Within HSE06, Ca3WO6 [R-3, #148] is found to have a calculated E_gap of 4.9 eV. Experimentally, Ca3WO6 (P21/c) has a band gap of 3.6 eV (powder, diffuse reflectance).

a (100)-oriented LaRuNAs surface [P4/nmm, #129] (8.1 Å thick film) was studied in HSE06, where its calculated E_gap equals 0.0 eV.

Within HSE06, a (110)-oriented Mg2NiCu surface [Fm-3m, #225] (4.3 Å thick film) is found to have a calculated E_gap of 0.0 eV.

ScIrGa [P-62m, #189] was studied in HSE06, where its calculated E_gap equals 0.0 eV.

Within HSEsol, AuGa [P6_3/mmc, #194] is found to have a calculated E_gap of 0.0 eV. Measurements on AuGa (B31, Pnma) find a band gap of 0 eV (a metal, no gap).

Within AM05, a (11-20)-oriented film of Co3Cu (around 7 Å thick, {110} surface in the parent cubic setting, substitutional Pt on the outermost Cu sites) is found to have a calculated E_gap of 0.0 eV.

Ag2V3S6Se [P-62m, #189] was studied in MS-PBEl, where its calculated E_gap equals 0.0 eV.

Within HSE06, a (10-10)-oriented Sr2CaAg3 surface [P-3m1, #164] (4.6 Å thick film) is found to have a calculated E_gap of 0.0 eV.

Within HSE12s, a (100)-oriented V2In surface [I4/mmm, #139] (6.3 Å thick film) is found to have a calculated E_gap of 0.0 eV.

A two-dimensional crystal of Ti2ZrMoSe8 [C2/m, #12] (1-layer slab) was studied in HSE06, where its calculated E_gap equals 0.0 eV.

Within HSE06, KCuC2 [P4/mmm, #123] is found to have a calculated E_gap of 3.0 eV.

A sheet of V2Te3 [C2/m] (2 layers) was studied in r2SCAN+D3(BJ), where its calculated E_gap equals 0.0 eV.

Within HSEsol, La4Y2C3Se3 [C2/m, #12] is found to have a calculated E_gap of 0.4 eV.

Within HSE06, a (110)-oriented Sc3Ru2Ni surface [P4/mmm, #123] (6.7 Å thick film) is found to have a calculated E_gap of 0.0 eV.

Within r2SCAN, a (100)-oriented TiCo2Al surface [Imm2, #44] (9.2 Å thick film) is found to have a calculated E_gap of 0.0 eV.

Within TASK, a sheet of Te2Se [P63mc] (2 layers) is found to have a calculated E_gap of 0.8 eV.